DFT results

monoclinic TiMoSi₂ (P2₁/m, no. 11), ε_[001] = -3.6%, uniaxial by DFT (PBEsol) → mean atomic volume 14 Å³/atom
hexagonal TiSiC₂ (P6₃mc, no. 186), ε_[0001] = -0.8%, uniaxial by MACE-MPA-0 (machine-learned potential) → mean atomic volume 12 Å³/atom
cubic Pb₂FeNbO₆ (Fm-3m, no. 225), ferromagnetic (111) sheets with alternating magnetization by HSE06 hybrid DFT → magnetic moment per atom 0.0 μ_B/atom
tetragonal LaNbO₄, at 6 GPa by r2SCANh → calculated direct band gap 5.609 eV; vs experiment: LaNbO4 (monoclinic fergusonite, C2/c) at ambient pressure: band gap 4.35 eV (powder, UV-vis diffuse reflectance)
orthorhombic ordered Ta₀.₇₅Nb₀.₂₅ (Cmmm, no. 65) by PET-MAD-S 1.6 (machine-learned potential) → enthalpy of formation 0.0 eV per atom
orthorhombic W₂MoO₉ (Cmmm, no. 65) by DFT (PBE) → lowest optical phonon frequency at Γ (imaginary shown as negative) -404.2 cm⁻¹
hexagonal ordered W₀.₅Mo₀.₅S₂ (P-6m2, no. 187), +2% strain along the [1-100] axis, no transverse cell relaxation by GFN1-xTB (tight binding) (remark: doubtful: it relaxed to a cell whose proportions differ from the given one's by over 8%) → strain energy per atom 3.672 meV per atom, applied uniaxial stress (σ > 0 for tension) 3.318 GPa
rhombohedral GeSiCSn (R3m, no. 160) by LAK → N(E) within ~0.2 eV of E_F 0.321 states/eV per atom, average Fermi velocity 9.174 10⁵ m/s
Sr (Im-3m) by DFT (PBEsol) → N(E) within ~0.2 eV of E_F 1.133 states/eV per atom, average Fermi velocity 2.943 10⁵ m/s, shear modulus (VRH average) 7.45 GPa, VRH Young's modulus 18.75 GPa, C11 15.80 GPa, C12 11.57 GPa; vs experiment: Sr (Fm-3m): shear modulus 6.03 GPa, Young's modulus 15.69 GPa (polycrystal, 298 K)
monoclinic LuYNi₄Si₄ (C2/m, no. 12), (001) biaxial strain, ε = -0.75% by DFT (PBEsol) → N(E) within ~0.2 eV of E_F 0.592 states/eV per atom, strain energy per atom 1.517 meV per atom, average in-plane stress (tensile positive) -2.284 GPa
RuCo4Si10 (R-3m), +3% uniaxial strain along [0001] by DFT (PBE) → mean atomic volume 13 Å³/atom
orthorhombic PdAuSn₈ (C222, no. 21) by PET-MAD-S 1.6 (machine-learned potential) (remark: without LO-TO splitting) → ω_max(Γ) 141 cm⁻¹